DFT results

HSE06@PBE gives trigonal GeSi5C6 (space group P3m1, #156) a calculated direct band gap of 4.147 eV.

HSE06@PBE gives Ba6SnSiO10 (space group I-42m) a calculated direct band gap of 3.471 eV.

GW (G0W0@PBEsol) predicts that rhombohedral TiSiC2 (space group R3m, #160) (+2% biaxial strain parallel to (0001)) has a calculated direct band gap of 2.018 eV.

DFT (LDA) gives Mg6ZnO7 (space group R-3m) (-1.2% biaxial strain in the (0001) plane) a calculated direct band gap of 3.456 eV.

GW (G0W0@PBE) gives monoclinic GeSi11 (space group C2, #5) a calculated direct band gap of 1.167 eV.

Measurements on ZnS (P63mc) find a band gap of 3.83 eV (8H). HSE06@PBE predicts that 8H-ZnS has a calculated direct band gap of 3.153 eV.

Experimentally, Zn0.8Mg0.2O (alloy, Fm-3m) has a smallest direct gap of 4.73 eV (film, abstract says band gap). DFT (LDA) gives tetragonal MgZn4O5 (space group I-4m2, #119) a calculated direct band gap of 1.038 eV.

Experiment gives Mo0.25W0.75S2 (alloy, P63/mmc) an optical gap of 1.9 eV (1 layer, reflectance contrast at room temperature). optB88-vdW predicts that orthorhombic W3MoS8 (space group Imm2, #44) (uniaxial strain ε = -1% along [100]) has a calculated direct band gap of 1.581 eV.

DFT (LDA) gives a 2D form of In2SbAsSe3Te3 a calculated direct band gap of 0.693 eV.

HSE06@PBE gives monoclinic GeSi3 (space group Cm, #8) (uniaxial strain ε = -1.5% along [100]) a calculated direct band gap of 1.194 eV.

PBE0@PBE gives orthorhombic Li2PdO2 (space group Immm, #71) a calculated direct band gap of 4.456 eV.

In the lab, unstrained YNbO4 (C2/c) shows an optical gap of 4.4 eV (luminescence excitation spectrum). HSE06@PBE predicts that monoclinic YNbO4 (space group P21, #4) (uniaxial strain ε = +2.25% along [001]) has a calculated direct band gap of 5.020 eV.